DFT results

delafossite LaCuO2 (R-3m), (11-20) surface, 5.7 Å film / PBEsol / CBM depth below vacuum: 1.6 eV
rhombohedral Bi2Se3 (R-3m), sheet, 2 layers / LDA / CBM depth below vacuum: 5.5 eV
anatase (TiO$_{2}$), (110) surface plane, 6.6 Å thick film / LDA / CBM depth below vacuum: 4.6 eV; vs expt.: TiO2 (anatase, I41/amd): electron affinity = 3.9 eV
rock-salt SrTe (Fm-3m), (110) surface, 11.7 Å film / HSE06@PBE / CBM depth below vacuum: 2.3 eV; vs expt.: SrTe (Fm-3m): electron affinity = 2.4 eV (temperature dependence of conductivity and thermionic emission)
trigonal ordered Hf$_{0.75}$Zr$_{0.25}$Se$_{2}$ (P-3m1, trigonal), free-standing 2D crystal, N = 2 layers / r²SCAN+rVV10 / CBM depth below vacuum: 5.1 eV
Ga2 O3, (100) thin film, about 12 Å thick, with indium in place of the outermost gallium / PBE / CBM depth below vacuum: 4.2 eV
rutile SnO$_{2}$(100) (P4$_{2}$/mnm, tetragonal), 9.7 Å thick film / PBE / CBM depth below vacuum: 6.5 eV; vs expt.: SnO2 (P42/mnm): electron affinity = 4.8 eV
orthorhombic ordered Hf$_{0.5}$Ti$_{0.5}$O$_{2}$(010) (P2$_{1}$2$_{1}$2, orthorhombic), 10.1 Å thick film / PBEsol / CBM depth below vacuum: 3.9 eV
tetragonal ordered Mg$_{0.5}$Zn$_{0.5}$O(110) (P4/mmm, tetragonal), 4.3 Å thick film / vdW-DF-C09 / CBM depth below vacuum: 3.2 eV
monoclinic ordered Hf$_{0.5}$Zr$_{0.5}$O$_{2}$(001) (P2$_{1}$, monoclinic), 10.6 Å thick film / PBE / CBM depth below vacuum: 1.6 eV
rock-salt PbSe (Fm-3m), (110) surface, 8.7 Å film / PBEsol / CBM depth below vacuum: 3.7 eV; vs expt.: PbSe (Fm-3m): electron affinity = 4.2 eV
hexagonal B1 P1 (P-6m2, hexagonal), free-standing 2D crystal, thickness 1 layer / LDA / CBM depth below vacuum: 4.6 eV